formula & symmetry & case & functional & remark & result & expt. \\
\hline
Cd2HgS3 & Cc, No. 9 & - & r2SCAN+rVV10 & - & shear modulus 15 GPa; Young's modulus E 42 GPa & - \\
In2Ag3Ca & P6/mmm, No. 191 & - & r2SCAN meta-GGA & - & net magnetization 0.0 μ_B/atom & - \\
perovskite ScGdO3 & - & - & r2SCAN+rVV10 & - & heat of formation -3.9 eV/atom & - \\
Mn6NdGe6 & Amm2, No. 38 & - & r2SCAN meta-GGA & 4f moments left out & maximum on-site magnetic moment 3.47 Bohr magnetons; magnetization 0.00 T; magnitude of the spin polarization at the Fermi level 0.00 %; energy of the lowest non-ferromagnetic order relative to the ferromagnetic state -29 meV per magnetic atom & - \\
Zn7MgSi8Sb4As12 & P1, No. 1 & - & r2SCANh & - & calculated band gap Eg 1.5 eV & - \\
Cs2TiW3O12 & R-3m & - & r2SCAN meta-GGA & - & bulk modulus K 133 GPa & - \\
T2-MgAl2C2 & P-3m1 & - & r2SCAN+rVV10 & - & atomic volume 11 Å^3/atom & volume 11.49 Å³/atom (298 K, diffraction) \\
HfNF & P21/c, No. 14 & - & r2SCAN meta-GGA & no self-trapped carrier was found & EST (hole) 0.00 eV & - \\
NbZrO4F & P2221, No. 17 & - & HSEsol & - & heat of formation -3.3 eV/atom & - \\
ZnMnO3 & R-3 & - & r2SCAN+rVV10, without spin-orbit coupling, averaged at 300 K, over all directions & - & average effective mass of holes 2.50 m₀ & - \\
SbTeSe4 & P2/m, No. 10 & (001)-oriented surface & optB86b-vdW & - & surface energy per unit area 0.2 J/m2 & - \\
Al6FeSi2 & P-62m, No. 189 & - & r2SCAN meta-GGA & - & atomic volume 15 Å^3/atom & - \\